DFT results

r²SCAN run on molybdenum(VI) oxide-II, Fe replacing Mo, on 1 of 8 sublattice sites finished: computed largest energy gap near the Fermi level = 0.873 eV, computed energy separation between the highest filled and lowest empty states = 0.873 eV; vs experiment: undoped MoO3 (orthorhombic alpha-MoO3, Pnma): band gap = 3.2 eV